Simulation summary

W2MoSi6 (C222), +0.8% uniaxial strain along [100]; DFT-PBE; V/N: 13.7 A^3/atom
V2NP (R-3m); DFT-PBE; V/N: 11.2 A^3/atom
Ti2Zr3N5 (R-3m); PET-OMAD-S (machine-learned potential); V/N: 10.8 A^3/atom
hexagonal diamond Si, ε_[0001] = +0.8%, uniaxial; PET-OMAD-S (machine-learned potential); V/N: 20.1 A^3/atom [lab value: unstrained Si (Fd-3m): volume = 20.02 Å³/atom (diffraction)]
AlB3N4 (Imm2), at 3 GPa; r2SCAN+D3(BJ); V/N: 9.2 A^3/atom
InGaZnO4 (R3m), -2.4% biaxial strain in the (0001) plane; DFT-PBEsol; V/N: 11.4 A^3/atom
CoCu$_{2}$Al$_{3}$ (Fmm2), under 5 GPa pressure; DFT-PBEsol; V/N: 12.8 A^3/atom
orthorhombic CsPbBr$_{3}$; DFT-r2SCAN; V/N: 38.3 A^3/atom [lab value: volume = 39.83 Å³/atom (diffraction)]